First-principles data

According to DFT (PBEsol), PtNiSi₂(010) (space group Pmc2₁, no. 26) (11.6 Å thick) has a density of states within about 0.2 eV of the Fermi level of 0.486 states/eV per atom.

At the LDA (VWN) level, neutral Li at an interstitial site (Liᵢ) in 2H-WTe₂ (24-atom supercell) shows a calculated widest gap near the Fermi level of 0.577 eV and a calculated gap between filled and empty levels of 0.000 eV. Experiment gives WTe2 (1T' monolayer, Pmn21) a band gap of 0.06 eV (monolayer, film, ARPES).

According to PET-OMat-S (machine-learned potential), SnSi₄C₃Ge₂ (space group I4̄m2, no. 119) has a shear modulus (Hill average) of 66.23 GPa, a Young's modulus (Hill average) of 166.4 GPa, an elastic constant C11 of 176.3 GPa, an elastic constant C12 of 66.76 GPa, an elastic constant C13 of 87.60 GPa and an elastic constant C33 of 193.0 GPa.

At the DFT-LDA level, TaNiAl₂(100) (space group I4̄m2, no. 119) (7.5 Å thick) shows a surface energy of 2.10 J/m2.

According to PBE+D3(BJ), cubic Na₃PS₄(001) (17.3 Å thick) has a calculated band gap of 2.36 eV. When bulk Na3PS4 (P-421c) is measured, the band gap is 4.05 eV (powder, UV-vis diffuse reflectance).

At the DFT-LDA level, the (001) surface of CuS2 (space group Pa-3) (8.6 Å film) shows a density of states within about 0.2 eV of the Fermi level of 0.574 states/eV per atom.

At the DFT (PBEsol) level, Fe₂CuPdN (space group P4/mmm, no. 123) shows a net moment of 1.11 μB/atom.

At the BLYP level, a 2D sheet of HfZrSeS₃ shows an ionization energy of 5.91 eV.

At the DFT-LDA level, a sheet of GeSb2Se4 (remark: doubtful) shows a work function of 5.09 eV.

At the MACE-MPA-0 (machine-learned potential) level, VNbO₄(100) (space group P4̄2₁m, no. 113) (7.1 Å thick) shows a surface energy of 0.94 J/m2.

At the PET-MAD-S 1.6 (machine-learned potential) level, Si₂CGe(112̄0) (space group R3m, no. 160) (8.8 Å thick) shows a surface energy of 1.23 J/m2.

According to rVV10, AlBP₂ (space group C2/m, no. 12) has a lattice constant a of 11.96 Å, a lattice constant b of 3.483 Å and a lattice constant c of 6.252 Å.

According to DFT (PBEsol), La3YO6 (space group Pm) has an energy of formation of -3.49 eV/atom.

According to PW91, fluorite-type CoSi₂(111) (space group Fm3̄m, no. 225) (15.3 Å thick) has a calculated band gap of 0.00 eV.

At the RPBE level, a neutral vacant N site (Vac_N) in delta′-NbN (36-atom simulation cell, N-rich chemical potentials) (remark: doubtful: it includes the strain energy of another functional's geometry) shows a defect formation energy of 2.77 eV.

At the DFT (PBEsol) level, a Hg-on-Al substitution (Hg_Al) (next to 8 Al, 1 Nb and 3 Ta) in TaNbAl₆ (space group C2/m, no. 12) (1-in-18 replacement) shows a lattice constant a of 9.448 Å, a lattice constant b of 3.837 Å, a lattice constant c of 7.673 Å, a mean distance from the doped site to its 12 nearest neighbours of 2.858 Å and a change in volume per atom of 1.434 %.

According to MACE-MPA-0 (machine-learned potential), the (110) surface of Ta2O5 (space group Cmmm) (7.3 Å film) has a surface energy of 0.55 J/m2.

At the DFT (PBEsol) level, a C-on-N substitution (C_N) in cubic AlN (space group F4̄3m, no. 216) (1-in-16 replacement) shows a calculated widest gap near the Fermi level of 2.371 eV and a calculated gap between filled and empty levels of 0.000 eV. As measured, undoped AlN (zincblende, F-43m) has a band gap of 5.34 eV.

According to rev-vdW-DF2, Ni2SbPS6 (space group P31m) has a lattice constant a of 5.934 Å and a lattice constant c of 6.227 Å.

At the PBE+rVV10L level, C54 TiGe₂(010) (13.0 Å thick) shows a calculated band gap of 0.00 eV. Measurements on bulk TiGe2 (Fddd) find a band gap of 0 eV (metallic, no gap).

At the MACE-MPA-0 (machine-learned potential) level, TaNbC (space group P3m1, no. 156) shows a lowest optical phonon at the zone centre (negative if imaginary) of 133.2 cm⁻¹.

According to DFT-LDA, a Na-on-Ba substitution (Na_Ba) in orthorhombic BaTiO₃ (doped at 1 in 6, biaxially strained by +1% in the (001) plane) (remark: doubtful) has a substitution energy of 5.02 eV.

At the r2SCAN meta-GGA level, CaTe₂ (space group Pa3̄, no. 205) shows a mean electron mass of 1.18 m_e.

According to WC, wurtzite SiC(101̄0) (16.0 Å layer with hydrogen surface passivation) has an electron affinity of 2.49 eV.

According to DFT (PBE), Cs2BrI (space group P4/mmm) has a mean electron mass of 0.29 m_e.

At the DFT (PBE) level, TiSi₂O₆ (space group C2, no. 5) shows a highest zone-centre vibration of the computed cell of 1093 cm⁻¹ and an energy of mixing from SiO2 and TiO2 in the P3221 structure of 4.661 meV/atom.

According to PET-OMat-S+D3(BJ) (machine-learned potential), W substituting for Mo (next to 4 S and 2 Se) in Mo2S3Se (space group P-1) (1 in 8) has a substitution energy of 0.25 eV.

At the vdW-DF-cx level, Sc₂AlN₃ (space group I4/mmm, no. 139) shows a calculated band gap of 0.21 eV.

At the PW91 level, Li2Sb2SeS3 (space group Pm) shows a volume of 22.9 Å³/atom.

At the DFT (PBE) level, KFeSe₂ (space group C2/c, no. 15) (remark: not the ground state) shows a density of states within about 0.2 eV of the Fermi level of 0.437 states/eV per atom, a spin polarisation near the Fermi level of 51.33 % and a largest spin moment on one atom of 2.460 μB. Experiment gives it an ordered moment of 3 μB (for Fe, moment perpendicular to chain).

At the r2SCAN meta-GGA level, TaPb2SiGe4 (space group P-42m) shows a volume of 27.1 Å³/atom.

According to DFT (PBE), LaYAl₂O₆ (space group R32, no. 155) has a mean electron mass of 1.31 m_e.